First-principles data

Al5P4As in R-3m by TM => atomic volume 16.1 A^3/atom
C2V2Zr in Immm, orthorhombic by MACE-MPA-0 (machine-learned potential) => atomic volume 12.3 A^3/atom
theta-Al2O3, uniaxial strain ∥ [100]: +3.6% by r2SCAN meta-GGA => atomic volume 9.5 A^3/atom [experimental value: unstrained Al2O3 (C2/m): volume = 9.37 Å³/atom (diffraction)]
CaCoO8S2 in C2/m, monoclinic, uniaxial strain ∥ [100]: +0.5% by HSE06 hybrid DFT => atomic volume 12.6 A^3/atom
InAlWO6 in P-31c by r2SCAN meta-GGA => atomic volume 11.0 A^3/atom
AuBiLaSb in Pmm2, orthorhombic, uniaxial strain ∥ [001]: -1% by r2SCAN meta-GGA => atomic volume 27.3 A^3/atom
CHfSiTi in Pm, monoclinic, biaxially strained by +2% in the (100) plane by PET-OMAD-S (machine-learned potential) => atomic volume 14.2 A^3/atom
NiPdPt2Zr4 in Pm, monoclinic by r2SCAN meta-GGA => atomic volume 18.5 A^3/atom
Na4LiI5 in R-3m, +2% biaxial strain in the (11-20) plane by DFT (PBEsol) => atomic volume 32.2 A^3/atom
O12V2W3 in Pbcn, orthorhombic by CHGNet 0.3.0 (machine-learned potential) => atomic volume 17.8 A^3/atom
AgCu8 in R-3, rhombohedral by GFN1-xTB (tight binding) => atomic volume 14.5 A^3/atom
CaO3Zn2 in Immm, orthorhombic by SevenNet-0 (machine-learned potential) => atomic volume 11.9 A^3/atom
C7H3ClN2O2 in P-1, triclinic, P = 3 GPa by r²SCAN+D3(BJ) => atomic volume 10.4 A^3/atom [experimental value: C7H3ClN2O2 (P-1) at ambient pressure: volume = 12.91 Å³/atom (294 K, diffraction)]
C2CdGaZr4 in P-6m2, hexagonal by DFT (PBEsol) => atomic volume 17.2 A^3/atom
MgPd2Sc in Cmmm, orthorhombic by r2SCAN meta-GGA => atomic volume 16.9 A^3/atom
CoGeMg in P4/nmm, tetragonal by DFT (PBEsol) => atomic volume 15.1 A^3/atom
Ga2Sc in Cmcm, orthorhombic by DFT (PBEsol) => atomic volume 17.9 A^3/atom [experimental value: Ga2Sc (Imma): volume = 18.06 Å³/atom (diffraction)]
CuIn2O4 in I4/mmm, tetragonal by PET-OMat-S (machine-learned potential) => atomic volume 11.9 A^3/atom [experimental value: volume = 13.51 Å³/atom (diffraction)]
AsP3Sb4Y8 in I4/mmm, tetragonal by r2SCAN meta-GGA => atomic volume 26.8 A^3/atom
Nb6PbTi in Amm2, orthorhombic by r2SCAN meta-GGA => atomic volume 18.6 A^3/atom
Ga2S3 in Cm, monoclinic by r2SCAN meta-GGA => atomic volume 24.1 A^3/atom [experimental value: Ga2S3 (Cc): volume = 21.34 Å³/atom (294 K, diffraction)]
C18H8N4Se2 in C2/m, monoclinic, P = 1 GPa by r²SCAN+D3(BJ) => atomic volume 9.9 A^3/atom
NbSTi in P4/nmm, tetragonal by GFN1-xTB (tight binding) (remark: doubtful: it relaxed to a cell whose proportions differ from the given one's by over 8%) => atomic volume 15.5 A^3/atom
Ni2AgSn in Ama2, at 4 GPa by HSE06 hybrid DFT => atomic volume 14.2 A^3/atom